rev-vdW-DF2 run on PdSe2O5 (#15), -3% biaxial strain in the (010) plane finished: calculated VBM–CBM gap = 0.67 eV
rev-vdW-DF2 run on YLu3Ni4Sb4 (yttrium lutetium nickel antimonide) (#215) finished: calculated VBM–CBM gap = 0.20 eV
PBEsol0 run on BSb, freestanding sheet finished: calculated VBM–CBM gap = 1.09 eV
GW (G0W0 from PBE) run on SnSi4C5 (#156) finished: calculated VBM–CBM gap = 1.54 eV
HSEsol run on Sn3PtTe8 (tin platinum telluride) (#164) finished: calculated VBM–CBM gap = 0.00 eV
GW (G0W0 from PBEsol) run on CaAl2HfO6 (calcium aluminum hafnium oxide) (#44), +2.4% uniaxial strain along [100] finished: calculated VBM–CBM gap = 6.23 eV
HSE06@PBE run on KBaI3 (potassium barium iodide) (#62) finished: calculated VBM–CBM gap = 4.80 eV
DFT (PBE) run on ScMgSe2I (#10), on the lattice of MgAlSe2I finished: calculated VBM–CBM gap = 0.98 eV
HSE03 run on hexagonal YGaO3 (P63cm) finished: calculated VBM–CBM gap = 4.49 eV
HSE06@PBE run on Li2BiNbO6 (lithium bismuth niobium oxide) (#148), at 2 GPa finished: calculated VBM–CBM gap = 2.83 eV
GW (G0W0 from PBE) run on Ag2S (Pn-3m) finished: calculated VBM–CBM gap = 2.69 eV [observed: Ag2S (α, acanthite, P21/c): band gap = 0.9 eV (300 K, direct)]
DFT (PBE) run on SrYGaO4 (I4mm) finished: calculated VBM–CBM gap = 3.79 eV
GW (G0W0 from PBEsol) run on Al2MgSiO6 (#164), +3% biaxial strain in the (0001) plane finished: calculated VBM–CBM gap = 3.01 eV
DFT (PBEsol) run on Mn3NiN (Pm-3m), +0.75% uniaxial strain along [001] finished: calculated VBM–CBM gap = 0.00 eV
DFT (PBE) run on SrCuNiAs2 (strontium copper nickel arsenide) (#119) finished: calculated VBM–CBM gap = 0.00 eV
DFT (r2SCAN) run on PbSrSn2O6 (lead strontium tin oxide) (#25) finished: calculated VBM–CBM gap = 2.08 eV
DFT (PBE) run on Y-Tl compound YTl3 (#221), on the lattice of YIn3 finished: calculated VBM–CBM gap = 0.00 eV [observed: unstrained YTl3 (L1_2, Pm-3m): band gap = 0 eV (a metal, no gap)]
DFT (PBE) run on SbIn2As3 (#187) finished: calculated VBM–CBM gap = 0.00 eV
DFT (PBE) run on As2ScSbSe2Te4, sheet finished: calculated VBM–CBM gap = 0.65 eV
HSE06@PBE run on InGa3N4 (indium gallium nitride) (#156), -2% uniaxial strain along [0001] finished: calculated VBM–CBM gap = 2.00 eV [observed: InGa3N4 (alloy, P63mc): band gap = 2.55 eV (film, 105 nm, 295 K, optical transmission)]
DFT-LDA run on RbKCd2F6 (rubidium potassium cadmium fluoride) (#123) finished: calculated VBM–CBM gap = 2.77 eV
TPSS run on AlGaPSb (#25) finished: calculated VBM–CBM gap = 0.38 eV
HSE03 run on TiSe2O6 (P21/c) finished: calculated VBM–CBM gap = 3.70 eV
HSE06@PBE run on SnSi3O8 (R3m), at 7.5 GPa finished: calculated VBM–CBM gap = 5.30 eV
hybrid DFT (HSE06) run on GeSi5 (C2/m), -1% uniaxial strain along [010] finished: calculated VBM–CBM gap = 1.07 eV
PW91 run on Ta4NbC5 (tantalum niobium carbide) (#166) finished: calculated VBM–CBM gap = 0.00 eV
DFT (PBEsol) run on Sc-Ru-Ga compound ScRuGa2 (#225) finished: calculated VBM–CBM gap = 0.00 eV
DFT (r2SCAN) run on 211 MAX phase AlV2C, +2.4% uniaxial strain along [11-20], other dimensions held finished: calculated VBM–CBM gap = 0.00 eV [observed: unstrained AlV2C (MAX phase, P63/mmc): band gap = 0 eV (a metal, no gap)]
HSE06@PBE run on PbCd2ZnSe4 (lead cadmium zinc selenide) (#156), at 1.5 GPa finished: calculated VBM–CBM gap = 1.74 eV
DFT (PBEsol) run on NbO2 (niobium oxide) (#141), +0.5% uniaxial strain along [110] finished: calculated VBM–CBM gap = 0.00 eV [observed: unstrained NbO2 (I41/a): band gap = 0.88 eV]
DFT (PBEsol) run on Ce-In compound Ce3In (#221), -0.75% biaxial strain in the (110) plane finished: calculated VBM–CBM gap = 0.00 eV [observed: unstrained Ce3In (Cu3Au type, Pm-3m): band gap = 0 eV (a metal, no gap)]
PBE0 run on La3Ti2N3O4 (I-4m2), -3% biaxial strain in the (001) plane finished: calculated VBM–CBM gap = 3.21 eV